First-principles data

r2SCAN+rVV10 run on rhombohedral LaOF finished: volume per atom = 15.8 Å³/atom; vs observed: volume = 15.96 Å³/atom (diffraction)
PBE run on Li2HfO3 (C2/c) finished: theoretical density = 6.49 g cm⁻³, formation energy ΔEcp relative to the most competing phases = -19 meV atom⁻¹, atomisation energy per atom = 5.93 eV atom⁻¹; vs observed: Li2HfO3 (Cc): density = 6.54 g/cm³ (directly measured, not X-ray density)
r2SCAN+rVV10 run on ScInSe2 (R-3m) finished: total magnetic moment per atom = 0.00 μ_B/atom
r²SCAN run on SbSI (I-4) finished: volume per atom = 36.0 Å³/atom; vs observed: SbSI (Pnma): volume = 29.49 Å³/atom (diffraction)
PBEsol run on BaLa2Ni2O7 (#139) finished: theoretical density = 7.21 g cm⁻³, DOS at the Fermi level = 0.27 per eV per atom
BEEF-vdW run on Zr2OSe3 (#164), compare: mixture finished: formation energy calculated with the BEEF-vdW functional = -1.829 eV atom⁻¹, Bayesian error estimate for the energy of formation (BEEF-vdW) = 0.138 eV atom⁻¹, uncertainty in the energy above the competing-phase mixture = 9 meV atom⁻¹, ensemble fraction with E < E(competing-phase mixture) = 0.0 %
r²SCAN run on LiBF4 (#152) finished: theoretical density = 2.13 g cm⁻³, formation energy ΔEcp relative to the most competing phases = 5 meV atom⁻¹, atomisation energy per atom = 5.05 eV atom⁻¹; vs observed: density = 1.967 g/cm³
HSE06 run on SrCeN2 (#59) finished: theoretical Eg (direct) = 2.34 eV